DFT results

r²SCAN run on calcium hafnium nitride (CaHf3N4) (P6_3/mmc) finished: density = 10.73 g/cm³, energy above competing phases = 24 meV/atom, cohesive energy = 6.94 eV/atom, states at Fermi level = 0.19 per eV per atom
HSE run on HgCu2GeTeS3 (Cm) finished: volume = 22.2 Å³ per atom
time-dependent r2SCAN run on B20 RuSi finished: main peak of electron energy loss by TDDFT = 24.0 eV
r²SCAN run on Ta2Se2S (P2_1/m) finished: shear modulus = 47 GPa, Young's modulus = 118 GPa
the Boltzmann equation for a metal (on r2SCAN's electron-phonon coupling, with PBEsol's spin-orbit correction) run on Mg6Ag5Tl intermetallic (P4/mmm), spin-orbit: if heavy finished: phonon-limited resistivity at 300 K in r2SCAN, with any correction for spin-orbit coupling = 8.12 μΩ cm, phonon-limited resistivity at 300 K along the best direction in r2SCAN, with any correction for spin-orbit coupling = 7.44 μΩ cm, ratio of the highest to the lowest resistivity by direction in r2SCAN, with any correction for spin-orbit coupling = 1.33, mean free path of electrons at 300 K in r2SCAN, with any correction for spin-orbit coupling = 15.2 nm, Drude lifetime of the electrons at 300 K = 12.3 fs, resistivity at 300 K of a square wire 8 nm wide in r2SCAN, with any correction for spin-orbit coupling = 16.2 μΩ cm
GGA-PBEsol run on Fe5Sn (P-3m1) finished: shear modulus = 68 GPa, Young's modulus = 180 GPa
r²SCAN run on BaPd2Ga (Pmmn) finished: volume = 23.7 Å³ per atom
r²SCAN run on NaSr2Au4 intermetallic (P-1) finished: net magnetic moment = 0.00 μB per atom
r2SCAN+U run on barium yttrium zinc oxide (BaY2ZnO5) (Pnma), nonmagnetic calculation finished: volume = 13.8 Å³ per atom [expt.: BaY2ZnO5 (Pnma): volume = 13.81 Å³/atom (diffraction)]
r2SCAN+rVV10 run on CsTeSe3(100) surface (P2_1/c) finished: surface energy = 0.36 J/m²
r²SCAN run on ZnCu2SiTe4(100) surface (I-4) finished: surface energy = 0.56 J/m²
r²SCAN run on mercury cadmium oxide (HgCd2O3) (C2/m) finished: bulk modulus = 73 GPa